- Pt2B (space group P63/mmc): BEEF-vdW formation energy per atom -0.16 eV/atom
- InHg7S6Cl5 (space group P-1): r2SCAN+D3 formation energy per atom -0.62 eV/atom
- K2B4O7 (space group P-1): HSE06 hybrid DFT formation energy per atom -2.49 eV/atom [expt.: K2B4O7 (phase not stated): formation enthalpy -796.9 kcal/mol (polycrystal, 298 K, solution calorimetry)]
- InBr3 (space group C2/m): PBE0 formation energy per atom -0.98 eV/atom [expt.: formation enthalpy -97.2 kcal/mol (298 K)]
- Cs2In2Te6O16 (space group P-1): HSE06 hybrid DFT formation energy per atom -1.25 eV/atom
- tetragonal KBH4: r2SCAN meta-GGA formation energy per atom -0.45 eV/atom [expt.: KBH4 (Fm-3m): formation enthalpy -229 kJ/mol]
- sulvanite NbCu3Se4 (space group P-43m): MS2 formation energy per atom -0.47 eV/atom
- AgTlSe2 (space group P-31m): r2SCAN+rVV10, corrected for spin-orbit coupling formation energy per atom 0.09 eV/atom
- tetragonal Zn3P2: HSE06 hybrid DFT formation energy per atom -0.28 eV/atom [expt.: formation enthalpy -38 kcal/mol (298 K)]
- CoLaGe3 (space group I4mm): MS2 formation energy per atom -0.62 eV/atom
- L21 GaMnNi2: revPBE formation energy per atom -0.29 eV/atom [expt.: formation enthalpy -119 kJ/mol (give or take 0.04, by high-temperature direct reaction calorimetry)]
- Sr2SnS3F2 (space group Pnma): r2SCAN+rVV10 formation energy per atom -2.47 eV/atom